DFT results

With PBEsol+DMFT, we obtain for Co4Ni3Ga (I4/mmm, no. 139) (-0.5% biaxial strain in the (001) plane) a largest long-lived d-shell local moment in the paramagnetic state of 0.872 μB, a max. d-shell μ_inst of 1.609 μB and a quasi-particle mass in units of the bare band mass of 2.295.
With SCAN, we obtain for fluorite-type PbO2 a near-Fermi-level density of states (DOS, window half-width ≈ 0.2 eV) of 0.257 states/eV per atom and a mean Fermi speed of 2.128 10⁵ m/s.
With r2SCAN+D3(BJ), we obtain for C8H8O2S2 (P-1, no. 2) a calculated smallest direct gap of 1.381 eV.
With DFT (r2SCAN), we obtain for NaYO2 (P63/mmc, no. 194) (at 10 GPa) an atomic volume of 12.7 Å^3/atom. In the lab, NaYO2 (C2/c) at ambient pressure shows a volume of 13.62 Å³/atom (diffraction).
Calculations on HfTa2N (P4/nmm, no. 129) with DFT (PBEsol) yield a length of lattice vector a of 3.261 angstrom, a lattice constant c of 11.15 angstrom, a density of 15.53 g/cc and a mean distance to the closest neighbouring atom of 2.297 angstrom.
With MACE-MPA-0 (machine-learned potential), we obtain for Co5PdGe3 (Amm2) (remark: without LO-TO splitting) a maximum zone-center phonon frequency (no LO-TO splitting) of 311 cm⁻¹.
Calculations on Ta3Nb2C5 (Immm) (+0.75% biaxial strain in the (010) plane) with DFT (r2SCAN) yield a length of lattice vector a of 3.181 angstrom, a lattice constant b of 4.464 angstrom, a lattice constant c of 15.92 angstrom, a density of 11.59 g/cc, a mean distance to the closest neighbouring atom of 2.232 angstrom and a shortest Nb nearest-neighbour distance of 2.232 angstrom.
Calculations on Ta5VCr2 (I4/mmm) (+4.5% biaxial strain in the (110) plane, other dimensions held) with HSEsol yield a calculated Eg of 0.00 eV.
Calculations on LaMoAl4 (Pmma, no. 51) with DFT (r2SCAN) yield a near-Fermi-level density of states (DOS, window half-width ≈ 0.4 eV) of 0.483 states/eV per atom.
Calculations on La4SbP2S (P2/m, no. 10) with r2SCAN+SOC yield an atomic volume of 29.2 Å^3/atom.
Calculations on O1-NiO2 (P-3m1) (+3% uniaxial strain along [0001]) with rVV10 (remark: doubtful: it relaxed to a cell whose proportions differ from the given one's by over 8%) yield an orientationally averaged effective hole mass (harmonic average) of 3.412 mₑ, an elastic strain energy of 1.134 meV per atom and a uniaxial tensile stress (negative in compression) of 1.127 GPa.
With PBEsol+DMFT, we obtain for CoPdNi3 (Imm2, no. 44) a largest long-lived d-shell local moment in the paramagnetic state of 1.531 μB, a max. d-shell μ_inst of 1.851 μB and a quasi-particle mass in units of the bare band mass of 3.213.